{"compound": "sodalite-type tetracalcium trialuminate(111) surface", "method": "r2SCAN", "remark": "may be polar", "E_surf [J/m^2]": 1.55}
{"compound": "BiO₄Sc", "space_group": "Pca2₁, orthorhombic", "method": "r²SCAN+rVV10", "magnetic moment per atom [μB per atom]": 0.00}
{"compound": "Th3Ta2N7", "space_group": "I4/mmm", "method": "r2SCAN", "mass density [g/cm3]": 11.46, "formation energy ΔE_cp relative to the most competing phases [meV atom⁻¹]": 106, "crystal binding energy relative to isolated atoms [eV atom⁻¹]": 7.22, "total DOS at the Fermi energy [per eV per atom]": 0.23}
{"compound": "MgZnSn2Sb4", "space_group": "I-42m", "method": "r²SCAN+rVV10", "mass density [g/cm3]": 5.17, "formation energy ΔE_cp relative to the most competing phases [meV atom⁻¹]": 25, "crystal binding energy relative to isolated atoms [eV atom⁻¹]": 2.80}
{"compound": "C₂N₂W₃Zn", "space_group": "P6₃/mmc, hexagonal", "method": "r2SCAN", "rigidity modulus [GPa]": 164, "Young modulus [GPa]": 422}
{"compound": "Ti7Pt8AlSi8", "space_group": "F-43m", "method": "r2SCAN", "incompressibility [GPa]": 178}
{"compound": "Ba2PdSi", "space_group": "R3m", "method": "r2SCAN", "incompressibility [GPa]": 17}
{"compound": "In₂Mg₃O₁₂Si₃", "space_group": "Pnma, orthorhombic", "method": "r2SCAN", "rigidity modulus [GPa]": 66, "Young modulus [GPa]": 166}
{"compound": "arsenic trisulfide(331) surface", "space_group": "Fd-3m, cubic", "method": "r²SCAN+rVV10", "E_surf [J/m^2]": 0.07}
{"compound": "Al₂Rh(110) surface", "space_group": "I4/mmm, tetragonal", "method": "r2SCAN", "E_surf [J/m^2]": 1.16}
{"compound": "Cu₄O₁₂Si₅", "space_group": "I-4, tetragonal", "method": "HSE06", "E_form [eV atom⁻¹]": -2.19}
{"compound": "Cu9O4", "space_group": "R-3m", "method": "r2SCAN", "remark": "the magnetic order is undecided", "highest magnetic moment on any atom [μ_B]": 0.17, "saturation magnetization [T]": 0.07, "magnitude of the spin polarization at the Fermi level [%]": 88, "energetic preference for ferromagnetism over the lowest-lying alternative ordering [meV per magnetic atom]": 2}
{"compound": "Au₃Cu₅Te(001) surface", "space_group": "P4/nmm, tetragonal", "method": "the study of adsorption in HSE06+D4 (starting from r²SCAN's structures)", "H adsorption energy (HSE06+D4) [eV]": 0.80, "CO adsorption energy (HSE06+D4) [eV]": -0.79, "HSE06-D4 adsorption energy of H relative to that of CO [eV]": 1.59}
{"compound": "Hg2(S3)(SO4)", "space_group": "P-1", "system": "(100) surface", "method": "r²SCAN+rVV10", "remark": "the crystal distorts in a learned potential", "semilocal ionisation potential IP = E_vac − E_V [eV]": 5.47, "electron affinity E_ea calculated with a semilocal XC functional [eV]": 4.09}
{"compound": "Ag₂Se₄SiSr", "space_group": "I222, orthorhombic", "method": "HSE06 with spin-orbit coupling", "calculated band gap [eV]": 0.97}
{"compound": "BCa₂HN₂", "space_group": "Pnma, orthorhombic", "method": "an estimate of Ce³⁺'s light (PBEsol ΔSCF and a learned potential's force constants, scaled to measurement)", "estimated Ce³⁺ 5d→4f emission energy [eV]": 1.95}
{"compound": "Ni₂ScY", "space_group": "Amm2, orthorhombic", "method": "r2SCAN", "E_form [eV atom⁻¹]": -0.38}
{"compound": "BaPt₂U", "space_group": "Pmmn, orthorhombic", "method": "r2SCAN", "average volume per atom [Å3/atom]": 26.5}
{"compound": "ordered In₀.₅Al₀.₅P(210) surface", "space_group": "Pna2₁, orthorhombic", "method": "r²SCAN+rVV10", "E_surf [J/m^2]": 0.91}
{"compound": "CsRbP2S6", "space_group": "Pmmn", "method": "the study of doping limits (r²SCAN, against HSE06's band edges)", "CBM energy minus n-type Fermi-level pinning energy [eV]": 0.49}
{"compound": "zinc sulfide", "space_group": "P6₄22, hexagonal", "method": "r2SCAN", "rigidity modulus [GPa]": 44, "Young modulus [GPa]": 113, "measured": "ZnS (F-43m): Young's modulus = 73.8 GPa (multispectral grade, hot isostatically pressed); ZnS (β, F-43m): shear modulus = 31.2 GPa"}
{"compound": "rubidium tantalate", "space_group": "R3m, rhombohedral", "method": "r2SCAN", "E_form [eV atom⁻¹]": -2.83}
{"compound": "ordered ZnTe₀.₂S₀.₈", "space_group": "I-4, tetragonal", "method": "r2SCAN", "magnetic moment per atom [μB per atom]": 0.00}
{"compound": "Ni₆Rh₃Sb₇Te₅", "space_group": "P31m, trigonal", "method": "r2SCAN", "E_form [eV atom⁻¹]": -0.32}
{"compound": "O₉Sc₄Sr₃", "space_group": "R3, rhombohedral", "system": "neutral O-site vacancy, O-rich", "method": "r2SCAN", "defect formation enthalpy ΔH_f [eV]": 6.52}
{"compound": "ordered Mg₀.₇₅Hg₀.₂₅Te₂", "space_group": "R-3, rhombohedral", "method": "r²SCAN+rVV10", "rigidity modulus [GPa]": 22, "Young modulus [GPa]": 57}
{"compound": "BiPd₂Pt₅", "space_group": "I4/mmm, tetragonal", "method": "r²SCAN+rVV10", "E_form [eV atom⁻¹]": -0.08}
{"compound": "Cs2CdSe2", "space_group": "Ibam", "system": "(110) surface", "method": "r²SCAN+rVV10", "E_surf [J/m^2]": 0.26}
{"compound": "Ba₂O₃Ru", "space_group": "Immm, orthorhombic", "method": "r2SCAN", "elongation of the equilibrium crystal shape": 1.01, "flatness of the equilibrium crystal shape": 1.18, "Wulff area ratio A_{hkl}/A_total for the dominant form [%]": 54, "mean specific surface energy of the Wulff polyhedron [J/m^2]": 0.62, "energy of formation for a particle 5 nanometres in size [eV atom⁻¹]": -2.074}
{"compound": "CsNb₂Sb₂", "space_group": "P-3m1, trigonal", "method": "r²SCAN+rVV10", "E_form [eV atom⁻¹]": -0.41}
{"compound": "K₂PdS₁₂Si₅", "space_group": "P4/n, tetragonal", "method": "HSE06", "calculated minimum direct band gap [eV]": 2.65}
{"compound": "CoNd₂O₄", "space_group": "I4/mmm, tetragonal", "method": "HSE06", "remark": "4f levels left out", "calculated minimum direct band gap [eV]": 3.53}